Computed values

| Formula | Symmetry | System | measured | Theory | Remark | Result |
|---|---|---|---|---|---|---|
| LiMgPt2Ru3IrO16 | Imm2 | - | - | r²SCAN | - | formation enthalpy -1.1 eV atom⁻¹ |
| Hf2Zr2Hg2CN2 | P-3m1 | (0001) surface | - | r²SCAN | - | work function 4.4 eV |
| CuBS2 | Pca21 | - | - | the study of doping limits (r2SCAN, against HSE06's band edges) | - | p-type Fermi-level pinning energy above the valence-band maximum -0.63 eV; n-type Fermi-level pinning position below the conduction band edge 1.78 eV |
| AgCoTe4 | P21/c | (001) surface | - | r2SCAN+rVV10 | - | work function 4.9 eV |
| Ti2FeCo3GaGe | P3m1 | - | - | r²SCAN | - | formation enthalpy -0.3 eV atom⁻¹ |
| Cu2Cr3IrSe8 | P4332 | - | - | r²SCAN | - | incompressibility 86 GPa |
| Sc2Hf5S13 | R3 | - | - | r2SCAN+rVV10 | - | average volume per atom 22 A^3/atom |
| WMo3N4 | Cmc21 | - | - | r²SCAN | - | formation enthalpy -0.5 eV atom⁻¹ |
| ordered Sn0.1Ge0.4Si0.5 | I-4 | - | - | the study of doping limits (r2SCAN, against HSE06's band edges) | - | p-type Fermi-level pinning energy above the valence-band maximum -1.43 eV; n-type Fermi-level pinning position below the conduction band edge -0.66 eV |
| TlCa3InTe4 | P-3m1 | - | - | r²SCAN | - | calculated energy band gap 0.6 eV |
| LiZn3S3Cl | Pmn21 | - | - | r2SCAN+rVV10 | - | calculated energy band gap 3.0 eV |
| PtVO4 | I41md | - | - | r2SCAN+rVV10 | - | average volume per atom 10 A^3/atom |
| LiRu9 | P-3m1 | - | - | r²SCAN | - | formation enthalpy 0.0 eV atom⁻¹ |
| ordered In0.875Al0.125Sb | F-43m | - | - | r2SCAN+rVV10 | - | incompressibility 47 GPa |
| Mn2Ni3Ga(10-13) surface | P63/mmc | - | - | r²SCAN | - | O adsorption energy (r2SCAN) -0.80 eV; C adsorption energy (r2SCAN) 1.81 eV; difference in adsorption energies (C minus O) at the r²SCAN level 2.61 eV |
| HgBeO2(110) surface | I-42d | - | - | HSE06, as a correction to r2SCAN+rVV10 | - | HSE06 depth of the valence band maximum below the vacuum level 6.66 eV; E_vac − EC (HSE06) 5.30 eV |
| zirconium diantimonide | Pnma | - | - | r²SCAN | - | formation enthalpy -0.6 eV atom⁻¹ |
| germanium(IV) sulfide(110) surface | Ibam | - | - | r²SCAN | - | VBM depth below vacuum 6.7 eV |
| Li3Cr2VO6 | C2/m | - | - | r2SCAN+U | - | incompressibility 136 GPa |
| K3Au2In5 | Ibam | - | - | r²SCAN | - | ρ_calc 5.94 g/cc; energy relative to competing phases 41 meV per atom; cohesive energy 2.43 eV atom⁻¹; total density of states (TDOS) at EF 0.44 per eV per atom |
| Y4Ir5 | P63/mmc | - | - | r²SCAN | - | incompressibility 129 GPa |
| 3R-molybdenum ditelluride | - | - | MoTe2 (P63/mmc): volume = 24.96 Å³/atom (diffraction) | r2SCAN+rVV10 | - | average volume per atom 26 A^3/atom |
| ScHfVSiO8(310) surface | I-4m2 | - | - | r²SCAN | may be polar | specific surface energy 1.1 J m⁻² |
| Zr7Sn2N6 | P-3m1 | - | - | r²SCAN | - | ρ_calc 7.19 g/cc; cohesive energy 6.56 eV atom⁻¹; total density of states (TDOS) at EF 0.391 per eV per atom |
| Be2SnSiAs4 | C2 | point defect H_i | - | r2SCAN+rVV10, against HSE06's band edges | - | distance of the deepest charge transition level from the closer band edge 0.75 eV; EC − ED 0.82 eV; acceptor level above the VBM 0.75 eV; formation energy of H_i⁺ at the VBM 1.28 eV |
| Ac4Be3O9 | R3 | - | - | r²SCAN | - | formation enthalpy -3.3 eV atom⁻¹ |
| Li6Ca3MgP2N8 | Pm | - | - | a fit to the RPA's screening (on r2SCAN's bands) | - | inverse screening length 1.36 Å⁻¹ |
| SiN | P63/mmc | neutral N vacancy, N-rich | - | r²SCAN | - | formation enthalpy 4.7 eV |
| CaRhAl | Pnma | - | - | r²SCAN | - | ρ_calc 4.87 g/cc; energy relative to competing phases 75 meV per atom; cohesive energy 4.41 eV atom⁻¹; total density of states (TDOS) at EF 0.48 per eV per atom |
| CdAl3SnAs5 | P21 | - | - | r2SCAN+rVV10 | - | shear modulus G 36 GPa; Young's modulus 92 GPa |
| Hf7C6O2 | P-3m1 | - | - | r²SCAN | - | formation enthalpy -1.5 eV atom⁻¹ |
| Cd3I5 | P-3m1 | - | - | DD-RSH-CAM with spin-orbit coupling | - | calculated energy band gap 3.3 eV |